Simulation summary

Q: What does PBEsol give for tetragonal Fe-Co-Ni compound Fe₇CoNi₆ [P4/mmm] (under uniaxial strain of +2.4% in the [001] direction)?
A: The net magnetic moment μ is 1.58 μB/atom.

Q: What does r2SCAN give for Ni (nickel)?
A: The net magnetic moment μ is 0.70 μB/atom.
When it is measured, the saturation moment per atom is 0.62 μB (experimental value quoted from the CRC Handbook).

Task: estimate the LDA result for monoclinic Li₇Mn₄CoO₁₂ (lithium manganese cobalt oxide) [C2] (remark: not the ground state).
Answer: net magnetic moment μ 0.55 μB/atom

Q: What does HSEsol give for trigonal CaMn₂Sb₂ (calcium manganese antimonide) [P3̄m1] (under 6 GPa)?
A: The net magnetic moment μ is 0.00 μB/atom.

Q: What does PBE+D3(BJ) give for monoclinic VGaAs₂I₂ [Cm]?
A: The net magnetic moment μ is 0.13 μB/atom.

Q: What does rVV10 give for trigonal Ge₂V₂Te₅ [P3̄m1] (P3̄m1 ordering, 29% unlike pairs)?
A: The net magnetic moment μ is 0.45 μB/atom.

Q: What does PBE give for tetragonal Mn₂Ba₂OSe₂F₂ [I4/mmm] (antiferromagnetic order between adjacent (101) planes)?
A: The net magnetic moment μ is 0.00 μB/atom.

Q: What does PBE give for Fe₄NaSb₁₂ skutterudite (under biaxial strain of +4.5% in the (001) plane, other dimensions fixed)?
A: The net magnetic moment μ is 0.18 μB/atom.

Q: What does PBEsol give for trigonal Mn-Fe-Co-Ni compound MnFeCo₄Ni₂ [P3m1] (under biaxial strain of +2% in the (0001) plane, other dimensions fixed)?
A: The net magnetic moment μ is 1.10 μB/atom.

Task: estimate the r2SCAN result for NiCr2O4 [Fd-3m] (+4.5% biaxial strain in the (001) plane, other dimensions held).
Answer: net magnetic moment μ 0.57 μB/atom
In experiments on unstrained NiCr2O4 (spinel, Fd-3m), the saturation moment per atom is 0.0471 μB.

Task: estimate the revPBE result for rock-salt cerium monosulfide (cell parameters taken from LaS).
Answer: net magnetic moment μ 0.50 μB/atom

Q: What does PBEsol give for Fe3Rh [R-3m]?
A: The net magnetic moment μ is 2.06 μB/atom.
Experimentally, Fe0.75Rh0.25 (alloy) has a saturation moment per atom of 2.39 μB (0 K).

Q: What does PBE give for CuWO4 [P-1] (+3% biaxial strain in the (010) plane, other dimensions held)?
A: The net magnetic moment μ is 0.17 μB/atom.

Q: What does PBE+U give for trigonal Eu₂ZnGe₃ (europium zinc germanide) [P3̄m1]?
A: The net magnetic moment μ is 0.00 μB/atom.

Q: What does LDA give for orthorhombic Fe-Co-Ni compound Fe₂CoNi [Pmmm] (biaxial ε∥ = +2%, (001) plane)?
A: The net magnetic moment μ is 1.27 μB/atom.

Q: What does PBEsol give for Cu3Mn3PSb2 [P3m1]?
A: The net magnetic moment μ is 1.42 μB/atom.